First-principles data

Calculations on STO in Pm-3m (on the lattice of SrHfO3) with PET-MAD-S 1.6+D3(BJ) (machine-learned potential) yield a bulk modulus of 89 GPa. Measurements on unstrained SrTiO3 (Pm-3m) find a bulk modulus of 174.1 GPa (adiabatic).

Calculations on InAl2N3 in P3m1 with PBEsol yield a volume of 12 Å³ per atom.

Calculations on InGa6As7 in R3m with PBEsol yield an energy of formation of -0.3 eV per atom.

With PBEsol, we obtain for MoFeGa in I4mm (+3.6% uniaxial strain along [001]) (remark: doubtful) a volume of 13 Å³ per atom.

Calculations on HfZrTi2Si4 in Pm with SevenNet-l3i5 (machine-learned potential) (remark: without LO-TO splitting) yield a top optical phonon of 415 cm⁻¹.

Calculations on TiMoCr2 in Fm-3m with PET-OMat-S (machine-learned potential) yield a shear modulus (Hill average) of 53.99 GPa, a Young's modulus (Hill average) of 148.6 GPa, an elastic constant C11 of 309.7 GPa, an elastic constant C12 of 146.4 GPa, an elastic constant C44 of 40.67 GPa and a Poisson's ratio (Hill average) of 0.377.

With vdW-DF, we obtain for Be2SnSiN4 in Aem2 a hole mass (harmonic mean over directions) of 0.913 m_e.

With PBE, we obtain for CuPt-type InGaP2 (-2% biaxial strain in the (0001) plane) a strain normal to the (0001) plane of 1.001 %.

With GW (G₀W₀@LDA), we obtain for 1T-hafnium disulphide in P-3m1 (-2% uniaxial strain along [1-100]) a theoretical band gap of 1.8 eV. Experiment gives unstrained HfS2 (1T octahedral layered, P-3m1) a band gap of 1.96 eV.

Calculations on InAlN2 in P3m1 with r²SCANh yield a theoretical band gap of 1.3 eV. As measured, Al0.5In0.5N (alloy, wurtzite, P63mc) has an optical gap of 2.56 eV (film, sputtered on sapphire, degenerate n-type 10^20-10^21 cm-3, Burstein-Moss shifted).

Calculations on HfPtSi in F-43m with PBE yield a volume of 19 Å³ per atom. As measured, HfPtSi (Pnma) has a volume of 15.91 Å³/atom (diffraction).

With GFN1-xTB (tight binding), we obtain for PbSi4CGe4 in R3m a density of states within about 0.2 eV of the Fermi level of 0.325 states/eV per atom.

Calculations on Ba3In2O5Cl2 in I4/mmm with PW91 yield an elastic constant C33 of 78.03 GPa, an elastic constant C44 of 22.71 GPa, a Poisson's ratio (Hill average) of 0.300, a longitudinal speed of sound in a polycrystal of 4.295 km/s, a transverse speed of sound in a polycrystal of 2.295 km/s and an elastic Debye temperature of 282.6 K.

Calculations on PdNi3Ge2Si2 in Pm (+3% uniaxial strain along [001], other dimensions held) with MACE-MPA-0 (machine-learned potential) yield an energy relative to the unstrained cell of 7.175 meV/atom and a uniaxial stress, positive in tension of 5.457 GPa.

With PBEsol, we obtain for Ti2TaNbRu4 in P4/mmm (+1% biaxial strain in the (001) plane) (remark: doubtful) a density of states within about 0.2 eV of the Fermi level of 0.831 states/eV per atom.

Calculations on Y2ScAlO6 in Fm-3m with PBE yield an energy of formation of -3.1 eV per atom.